GW (G₀W₀@HSE06) gives AgHg2InS4 (I-42m) a calculated least direct gap of 1.24 eV, a calculated band gap with spin-orbit coupling of 1.22 eV and a calculated least direct gap with spin-orbit coupling of 1.22 eV.
GW (G₀W₀@r2SCAN) gives MgCd3O4 (P-43m) a calculated least direct gap of 2.08 eV.
HSE06 predicts that Na2CeYF8 (I-4m2) has a calculated least direct gap of 4.75 eV.
GW (G₀W₀@r2SCAN) gives Ag3GeF7 (Cm) a calculated least direct gap of 4.16 eV, a calculated band gap with spin-orbit coupling of 3.79 eV and a calculated least direct gap with spin-orbit coupling of 4.08 eV.
GW (G₀W₀@r2SCAN) predicts that alpha-silver orthovanadate has a calculated least direct gap of 2.59 eV, a quasiparticle weight at valence top of 0.73, a quasiparticle weight at conduction bottom of 0.77, a calculated band gap with spin-orbit coupling of 2.18 eV and a calculated least direct gap with spin-orbit coupling of 2.58 eV.
GW (G₀W₀@r2SCAN) predicts that Cu2SiS3 (Cmc21) has a calculated least direct gap of 2.70 eV, a quasiparticle weight at valence top of 0.72, a quasiparticle weight at conduction bottom of 0.78, a calculated band gap with spin-orbit coupling of 2.45 eV and a calculated least direct gap with spin-orbit coupling of 2.67 eV. Experiment gives Cu2SiS3 (Cc) a band gap of 2.56 eV (powder).
G₀W₀@r2SCAN, plus r2SCAN's shift by spin-orbit coupling gives NaCl-type lutetium nitride (on the r2SCAN structure) a calculated least direct gap of 1.53 eV. When LuN (Fm-3m) is measured, the smallest direct gap is 1.55 eV (optical absorption edge).